hexagonal Na2CuBe3P3 (space group P6_3/mmc) by r2SCAN+rVV10 → total magnetic moment per atom 0.00 μB/atom
hexagonal GdHS (space group P6_3/mmc) by r2SCAN → total magnetic moment per atom 0.00 μB/atom
NaNbO2 (space group P63/mmc), ion: Na, by: vacancy, directions: 1 by a learned potential (on structures that it relaxed and DFT didn't) → activation energy for Na vacancy hopping (machine-learned force field) 0.98 eV
monoclinic RbTlF4 (space group P2_1/c) by HSE06 → calculated Eg 4.51 eV
orthorhombic MnB2O4 (space group Pbcn) by r2SCAN+U → modulus of elasticity in shear 32 GPa, Young's modulus E 83 GPa
rutile MnF2 (space group P42/mnm), transition: Néel by r2SCAN+rVV10 fit to orders, Monte Carlo → Néel temperature TN from a fit to the energies of magnetic orderings 101 K [measured: Néel temperature 68 K (rutile)]
rhombohedral Nb7Ni6 (space group R-3m) by PBE → calculated density 8.78 g/cc, decomposition energy ΔEd (compound minus competing phases) -10 meV/atom, crystal binding energy relative to isolated atoms 6.18 eV per atom, DOS(EF) 1.10 per eV per atom
orthorhombic CaB2O4 (space group Aea2) by PBE → cell volume per atom 11.4 Å3/atom [measured: CaB2O4 (Pccn): volume 10.35 Å³/atom (diffraction)]
tetragonal URh2B2C (space group I4/mmm) by r2SCAN (remark: the magnetic order is undecided) → maximum local magnetic moment 1.99 Bohr magnetons, saturation magnetization 0.00 T, absolute DOS spin polarization at EF 0.0 %, FM stabilisation energy against the most favourable competing order 0.0 meV per magnetic atom
CdCl2-type NiCl2 (space group R-3m) by r2SCAN → total magnetic moment per atom 0.00 μB/atom
tetragonal AgRuF8 (space group P4/nmm) by PBE → maximum local magnetic moment 1.10 Bohr magnetons, saturation magnetization 0.12 T, absolute DOS spin polarization at EF 90 %, FM stabilisation energy against the most favourable competing order 0.0 meV per magnetic atom
trigonal Mo4As2S11 (space group P3) by r2SCAN+rVV10 → calculated density 3.92 g/cc, decomposition energy ΔEd (compound minus competing phases) 36 meV/atom, crystal binding energy relative to isolated atoms 4.48 eV per atom
monoclinic ordered K0.4Na1.6O (space group C2/m) by HSE06 → calculated min. direct gap 3.01 eV
CsCl-type RbBr (space group Pm-3m) by r2SCAN+rVV10 → calculated density 4.05 g/cc, decomposition energy ΔEd (compound minus competing phases) -315 meV/atom, crystal binding energy relative to isolated atoms 3.14 eV per atom [measured: RbBr (Fm-3m): cohesive energy 3.05 eV per atom; RbBr (face-centred cubic, Fm-3m): density 3.35 g/cm³]
monoclinic MgTaO2N (space group Cc) by HSE06 → cell volume per atom 11.1 Å3/atom
monoclinic CoInCm2O6 (space group P2_1/c) by r2SCAN → maximum local magnetic moment 6.37 Bohr magnetons, saturation magnetization 0.00 T, FM stabilisation energy against the most favourable competing order -9 meV per magnetic atom
tetragonal Mg8Ti3SiO16 (space group P-4m2) by DD-r2SCANH → calculated Eg 7.69 eV
triclinic Na2Bi2Fe3F17 (space group P-1) by r2SCAN+rVV10 → total magnetic moment per atom 0.00 μB/atom
monoclinic Mn5Cl8 (space group C2/m) by r2SCAN+U+rVV10 → calculated density 3.15 g/cc, decomposition energy ΔEd (compound minus competing phases) 93 meV/atom
monoclinic Rb2ReO4 (space group C2/m) by r2SCAN → total magnetic moment per atom 0.00 μB/atom
monoclinic CaLu2Ag2S5 (space group C2/m) by r2SCAN → total magnetic moment per atom 0.00 μB/atom
cubic HgIn2O4 (space group Fd-3m) by r2SCAN+rVV10 → cell volume per atom 14.1 Å3/atom
tetragonal Li3CuZn2In2 (space group I-4m2) by r2SCAN → formation energy per atom -0.17 eV per atom
WC-type CrC (space group P-6m2) by PBE → modulus of elasticity in shear 245 GPa, Young's modulus E 595 GPa
MnNi4Pt (space group Amm2) by r2SCAN → formation energy per atom -0.20 eV per atom
CaCdSi2O4(OH)4 (space group P1) by r2SCAN+rVV10 → cell volume per atom 9.5 Å3/atom
orthorhombic SOF4 (space group Imm2) by r2SCAN+rVV10 → calculated Eg 5.69 eV
NaCuS (space group Cmcm) by HSE06 → calculated min. direct gap 3.31 eV
KSr3NbO6 (space group R-3c) by r2SCAN → formation energy per atom -2.90 eV per atom
rhombohedral TiFe5Si2 (space group R-3m) by r2SCAN+rVV10 → maximum local magnetic moment 2.83 Bohr magnetons, saturation magnetization 0.54 T, absolute DOS spin polarization at EF 95 %, FM stabilisation energy against the most favourable competing order 526 meV per magnetic atom
hexagonal GdReC2 (space group P6_3/mmc) by r2SCAN → calculated density 12.43 g/cc, decomposition energy ΔEd (compound minus competing phases) 205 meV/atom, crystal binding energy relative to isolated atoms 6.80 eV per atom, DOS(EF) 0.12 per eV per atom
hexagonal KRh3Pb2 (space group P6/mmm) by r2SCAN → cell volume per atom 22.2 Å3/atom